Calculations on the HfS₂(0001) [P3̄m1]/SnO(001) [P4/nmm] interface with r2SCAN+rVV10 yield an ideal work of separation of 0.233 J/m², a smallest cross-interface atomic separation of 3.67 Å and an interface dipole Δ of 0.911 eV.
With r2SCAN+rVV10, we obtain for the Ti₅Te₄(110) [I4/m]/W(110) [Im3̄m] interface an ideal work of separation of 2.32 J/m², a smallest cross-interface atomic separation of 2.58 Å and a junction contact potential of -1.17 eV.
With r2SCAN with HSE06 band edges, we obtain for the HfN/BeTe(110) contact (remark: this method failed a lab check: a barrier's change between two contacts on one III–V crystal; this method failed a lab check: a barrier's change between two nitrides or other such compounds on Si or Ge) a Schottky barrier height for electrons of 1.64 eV and a Schottky barrier height for holes of 0.764 eV.
Calculations on Fm-3m SrO(100) on Fm-3m NaF(100) with r2SCAN+rVV10 yield an ideal work of separation of 0.322 J/m², a smallest cross-interface atomic separation of 2.50 Å and an interface dipole Δ of 0.325 eV.
With r2SCAN+rVV10 with HSE06 band edges, we obtain for PbO on WS2 a conduction band offset (PbO relative to WS₂) of 1.86 eV.
With r2SCAN+rVV10 with HSE06 band edges, we obtain for P-3m1 La2O2Se(0001) on R-3m KLaO2(0001) a valence band offset (La₂O₂Se relative to KLaO₂) of -1.82 eV and a conduction band offset (La₂O₂Se relative to KLaO₂) of -3.68 eV.
Calculations on the Mo₂N(101) [I4₁/amd]/CaF₂(111) [Fm3̄m] interface with r2SCAN+rVV10 (remark: this method failed a lab check: work of separation) yield an ideal work of separation of 0.782 J/m².
With r2SCAN+rVV10, we obtain for the GaP(110) [F4̄3m]/RbSmO₂(101̄4) [R3̄m] interface an ideal work of separation of 0.641 J/m², a smallest cross-interface atomic separation of 1.85 Å and an interface dipole Δ of 2.09 eV.
With r2SCAN+rVV10 with HSE06 band edges, we obtain for KErTe₂(0001) [R3̄m] on RbTmO₂(101̄4) [R3̄m] (remark: 4f levels left out) a valence band offset (KErTe₂ relative to RbTmO₂) of 2.23 eV and a conduction band offset (KErTe₂ relative to RbTmO₂) of -1.24 eV.
Calculations on the In₄Sn₃O₁₂(011̄) [P1̄]/MgF₂(110) [P4₂/mnm] interface with r2SCAN+rVV10 yield an ideal work of separation of 0.917 J/m², a smallest cross-interface atomic separation of 2.04 Å and an interface dipole Δ of -0.518 eV.
Calculations on the TiAl₃(001) [I4/mmm]/SrO(100) [Fm3̄m] interface, coincidence cell 2 with r2SCAN+rVV10 (remark: this method failed a lab check: work of separation) yield an ideal work of separation of 1.46 J/m².
With r2SCAN+rVV10 with HSE06 band edges, we obtain for NiO(100) [Fm3̄m] on RbN₃(112) [I4/mcm] a valence band offset (NiO relative to RbN₃) of 0.950 eV and a conduction band offset (NiO relative to RbN₃) of 0.0186 eV.
Calculations on the Co₂MnGe(110) [Fm3̄m]/ZrMo₂O₈(001) [C2/c] interface with r2SCAN+rVV10 yield a smallest cross-interface atomic separation of 1.95 Å and an interface dipole Δ of -0.680 eV.
Calculations on a bilayer with Mg(OH)₂ on top of SiH with r2SCAN+rVV10 with HSE06 band edges yield a conduction band offset (Mg(OH)₂ relative to SiH) of 1.75 eV.
Calculations on Im-3m Na(110) on P63/m Nb3S4(10-10), fit 2 with r2SCAN+rVV10 yield an ideal work of separation of 1.23 J/m², a smallest cross-interface atomic separation of 2.68 Å and a junction contact potential of -2.11 eV.
With r2SCAN+rVV10, we obtain for the CdZnTe₂(001) [P4̄m2] [zincblende (100)]/YInO₃(101̄0) [P6₃cm] interface an ideal work of separation of 1.06 J/m², a smallest cross-interface atomic separation of 1.92 Å and an interface dipole Δ of 1.25 eV.
With r2SCAN+rVV10 with HSE06 band edges, we obtain for Os(0001)/KBr(110) (rock salt type) a Schottky barrier height for electrons of 2.40 eV.
Calculations on the NaScO₂(0001) [R3̄m]/NdBO₃(011) [Pnma] interface with r2SCAN+rVV10 yield an ideal work of separation of 1.83 J/m², a smallest cross-interface atomic separation of 2.13 Å and an interface dipole Δ of -2.62 eV.
Calculations on chalcopyrite zinc germanium phosphide (I4̄2d) with DFT (r2SCAN) yield a volume of 19.9 A^3/atom. When ZnGeP2 (I-42d) is measured, the volume is 20.05 Å³/atom (diffraction).
Calculations on a bilayer with ZrSe₂ on top of phosphorene with HSE06 with r2SCAN's spin-orbit shift yield a theoretical band gap Eg of phosphorene of 1.55 eV and a theoretical band gap Eg of ZrSe₂ of 1.08 eV.
Calculations on the LaCd(110) [Pm3̄m]/BaZrO₃(100) [Pm3̄m] interface, coincidence cell 2 with r2SCAN+rVV10 with HSE06 band edges (remark: this method failed a lab check: a barrier's change between two metals on one substrate) yield a Schottky barrier height for electrons of 0.231 eV and a Schottky barrier height for holes of 4.45 eV.
Calculations on Sn(100)/HfSiO₄(100) (zircon type) with r2SCAN+rVV10 (remark: this method failed a lab check: a work of adhesion's change between two substrates) yield an ideal work of separation of 0.700 J/m², a work of adhesion (limited to the metal's work of cohesion) of 0.696 J/m² and an equilibrium contact angle of 80.1 degrees.
Calculations on the In(101) [I4/mmm]/PrB₆(111) [Pm3̄m] interface, coincidence cell 2 with r2SCAN+rVV10 yield an ideal work of separation of 0.928 J/m², a smallest cross-interface atomic separation of 2.44 Å and a junction contact potential of -0.0465 eV.
Calculations on the NdSe(100) [Fm3̄m]/PbZrO₃(001) [Pbam] interface with r2SCAN+rVV10 with HSE06 band edges (remark: this method failed a lab check: a barrier's change between two metals on one substrate; 4f levels left out) yield a Schottky barrier height for electrons of -0.0891 eV and a Schottky barrier height for holes of 3.62 eV.